Computed values

Task: estimate the hybrid DFT (HSE06) result for hexagonal O3Y2 in P-3m1, #164 (remark: without LO-TO splitting).
Answer: top zone-centre optical mode 504 cm⁻¹
Experiment gives O3Y2 (Ia-3) a highest zone-centre phonon of 592 cm⁻¹ (powder, Raman).

Q: What does PET-MAD, harmonic (on a structure that the potential relaxed and DFT didn't) give for KNO3 in R3m?
A: The lowest zone-center optical phonon frequency (MLIP, imaginary shown as negative) is 121 cm⁻¹, the ω_max(Γ) (MLIP, no LO-TO splitting) is 1339 cm⁻¹, the lowest cell-doubling zone-boundary phonon frequency (MLIP, imaginary modes shown as negative) is 61 cm⁻¹, the largest imaginary phonon frequency from a machine-learning potential (given as negative, 0 if none) is 0 cm⁻¹, the highest phonon wavenumber calculated with a machine-learning force field is 1421 cm⁻¹ and the average vibrational frequency calculated with a machine-learned force field is 472 cm⁻¹.